Calculated properties

layered perovskite strontium pyroniobate (Cmc2$_1$, no. 36), under biaxial strain of -4.5% in the (001) plane / DFT-r2SCAN / volume 13.4 Å³ per atom [observed: unstrained Sr2Nb2O7 (Cmc21): volume 13.58 Å³/atom (diffraction)]
Sc$_6$AsN$_5$ (P31m, no. 157), under biaxial strain of -0.5% in the (0001) plane / SOGGA / energy relative to the unstrained cell 0.162 meV/atom / mean in-plane stress, positive in tension -0.371 GPa
Rb$_2$CaF$_2$I$_2$ (I4/mmm, no. 139) / DFT-r2SCAN / energy of formation -2.71 eV per atom
B$_6$P$_5$As (Cm, no. 8) / GFN1-xTB (tight binding) (remark: doubtful) / mean electron mass 0.49 electron masses
Ag$_2$InF$_5$ (Cmcm, no. 63) / M06 / calculated band gap 3.35 eV
Cr$_2$InTaO$_6$ (R3, no. 146) / DFT-HSE06 (remark: doubtful: differences from other cells or methods may come from unequal k-meshes, smearings or other settings) / largest spin moment on one atom 3.853 μB
naquite (iron monosilicide), under biaxial strain of -1.5% in the (110) plane / N12 / onset of strong absorption (10 per μm) 0.311 eV / reflectance at 589 nm 47.39 % / refractive index at 589 nm 4.030 / extinction coefficient at 589 nm 2.311 / refractive index at 193 nm 3.063 / extinction coefficient at 193 nm 2.704
Hf$_2$OsPdP$_2$ (P$\bar{4}$m2, no. 115) / DFT-PBEsol / lowest optical phonon at the zone centre (negative if imaginary) 96.09 cm⁻¹